{"formula": "tin(II) fluoride", "sg": "P4₁2₁2", "case": "(001) surface plane, thickness t = 10.6 Å", "xc": "LDA", "ionization energy [eV]": 5.7}
{"formula": "ordered Ga₀.₅Al₁.₅O₃", "sg": "R3", "case": "Sn dopant on a Ga site, substituted fraction x = 1/4", "xc": "PBE", "net spin moment of the cell [μB]": 0.926, "largest spin moment on one atom [μB]": 0.325}
{"formula": "BaSrZrSnO6", "sg": "I-4", "xc": "SCAN", "volume [Å³/atom]": 14}
{"formula": "TaVH", "sg": "Cm", "xc": "PBEsol", "lattice constant a [Å]": 9.100, "lattice constant b [Å]": 6.409, "lattice constant c [Å]": 6.285, "β of the conventional cell [°]": 133.3}
{"formula": "413 MAX phase Ti₄AlN₃", "case": "Ge dopant on an Al site, 25% Ge substitution", "xc": "LDA", "calculated gap between filled and empty levels [eV]": 0.000}
{"formula": "Ni₃Zn₂O₈", "sg": "P6₃mc", "case": "neutral Zn vacancy (4-fold site), 26 atoms per supercell, pure elements as reference", "xc": "LAK", "remark": "doubtful: it includes the strain energy of another functional's geometry", "formation energy [eV]": 5.8}
{"formula": "In₈SbPAs₆", "sg": "Cm", "xc": "HSE06+D3(BJ)", "calculated band gap [eV]": 0.3}
{"formula": "ordered HgSe₀.₅Te₀.₅", "sg": "R3m", "case": "(11-20) surface plane, thickness t = 9.1 Å", "xc": "HSE03", "electron affinity [eV]": 4.3}
{"formula": "orthorhombic nickel monogermanide", "sg": "Pnma", "case": "(100) surface plane, thickness t = 10.8 Å", "xc": "MACE-MPA-0 (machine-learned potential)", "surface energy [J/m2]": 1.6}
{"formula": "SnCaZn₂Hf₄O₁₂", "sg": "Immm", "xc": "SevenNet-l3i5 (machine-learned potential)", "remark": "doubtful: the cell and its end members may not have kept one structure", "energy of mixing from SnZn3Hf4O12 and SnCa3Hf4O12 in the Im-3 structure [meV/atom]": 8.535}
{"formula": "zinc blende aluminium antimonide", "case": "Te dopant on a Sb site, 12.5% Te substitution", "xc": "LDA", "calculated widest gap near the Fermi level [eV]": 0.810, "calculated gap between filled and empty levels [eV]": 0.000, "experiment": "undoped AlSb (sphalerite, F-43m): band gap 1.6 eV (298 K)"}
{"formula": "NaAgAu2F8", "sg": "I422", "xc": "PBEsol", "transverse speed of sound in a polycrystal [km/s]": 1.570, "elastic Debye temperature [K]": 216.2}
{"formula": "TiNbO4", "sg": "I-4m2", "case": "(100) surface, 7.9 Å film", "xc": "PBE", "surface energy [J/m2]": 0.6}
{"formula": "silicon dioxide", "sg": "C2", "xc": "PBE0@PBE", "calculated widest gap near the Fermi level [eV]": 8.301, "calculated gap between filled and empty levels [eV]": 8.301, "experiment": "SiO2 (phase not stated): band gap 9.0 eV (indirect)"}
{"formula": "Ag2CuSn", "sg": "Pmm2", "case": "Ga substituting for Sn (site 1 of 2), 25% Ga", "xc": "r2SCAN", "density of states within about 0.4 eV of the Fermi level [states/eV per atom]": 0.258}
{"formula": "rhombohedral bismuth triselenide", "case": "2D sheet, 1-layer", "xc": "PBE+D3(BJ)", "ionization energy [eV]": 5.9}
{"formula": "MgZn₂O₃", "sg": "Cmc2₁", "xc": "PBEsol", "lattice constant a [Å]": 9.739, "lattice constant b [Å]": 5.623, "lattice constant c [Å]": 5.196}
{"formula": "K₂Na₃Ag₃Se₄", "sg": "Cm", "xc": "PBE", "density [g/cm³]": 3.757, "mean distance to the nearest neighbour [Å]": 2.774, "lattice constant a [Å]": 17.63, "lattice constant b [Å]": 4.639, "lattice constant c [Å]": 9.798, "β of the conventional cell [°]": 119.8}
{"formula": "α-elemental iron", "case": "(001) surface plane, thickness t = 4.2 Å", "xc": "r2SCAN", "density of states within about 0.2 eV of the Fermi level [states/eV per atom]": 0.970, "spin polarisation near the Fermi level [%]": -63.04, "largest spin moment on one atom [μB]": 3.209}
{"formula": "Sn2CGe", "sg": "P63mc", "case": "(10-10) surface, 13.5 Å film", "xc": "PBE", "remark": "doubtful", "density of states within about 0.2 eV of the Fermi level [states/eV per atom]": 0.477}
{"formula": "zinc-blende InP", "sg": "F-43m", "case": "(110) surface, 10.5 Å film", "xc": "PBE", "electron affinity [eV]": 4.1, "experiment": "electron affinity 4.38 eV (single crystal, (110) face, photoelectric threshold minus gap)"}
{"formula": "Zr₂W₂C₃", "sg": "R3m", "xc": "r2SCAN+D3(BJ)-ATM+SOC", "density of states within about 0.4 eV of the Fermi level [states/eV per atom]": 0.368}
{"formula": "HfSiC2", "sg": "R3m", "case": "(11-20) surface, 11.5 Å film", "xc": "PBEsol", "mean distance to the nearest neighbour [Å]": 1.932, "distance between the film's outermost nuclei [Å]": 10.21, "shortest distance between two atoms [Å]": 1.811}
{"formula": "vacancy-ordered double perovskite cesium hexachlorostannate(IV)", "case": "(111) surface plane, thickness t = 6.2 Å", "xc": "r2SCAN", "surface energy [J/m2]": 0.1}
{"formula": "carbon", "case": "substitutional N in a sheet, 3.12% N-doped, at an in-plane biaxial strain of +1.5%", "xc": "PBE", "remark": "doubtful: the moment doesn't fit the electron count, so bands are partly filled on this k-mesh", "net spin moment of the cell [μB]": 0.556, "largest spin moment on one atom [μB]": 0.051}
{"formula": "MgZn₂S₃", "case": "slab model of the (010) surface, t_film ≈ 12 Å, surface ∥ parent {110}_cubic, outermost S → Te", "xc": "r2SCAN", "electron affinity [eV]": 3.0}
{"formula": "Sb₂OTe₂", "sg": "C2/m", "case": "2D sheet, 2L", "xc": "SevenNet-l3i5+D3(BJ) (machine-learned potential)", "cleavage energy [J/m2]": 0.5}
{"formula": "Cs₄H₄Se₃SO₁₆", "sg": "P1", "xc": "SevenNet-0 (machine-learned potential)", "volume [Å³/atom]": 19}
{"formula": "Sc₂AlN₃", "case": "slab model of the (001) surface, thickness ≈ 13 Å, In substituted for the outermost Sc", "xc": "PBE", "ionization energy [eV]": 3.3}
{"formula": "YScAl₂O₆", "sg": "R3", "xc": "LDA", "density [g/cm³]": 4.606, "mean distance to the nearest neighbour [Å]": 1.950, "lattice constant a [Å]": 5.142, "lattice constant c [Å]": 13.41, "mean distance from Al to its 6 nearest neighbours [Å]": 1.938, "mean distance from Sc to its 6 nearest neighbours [Å]": 2.063}
{"formula": "Ta₂TeSe₂S", "sg": "P3m1", "xc": "rev-vdW-DF2", "formation energy [eV/atom]": -0.8}
{"formula": "CsIO3", "sg": "R3m", "xc": "PBE", "calculated widest gap near the Fermi level [eV]": 2.993, "calculated gap between filled and empty levels [eV]": 2.993, "experiment": "band gap 4.2 eV (powder)"}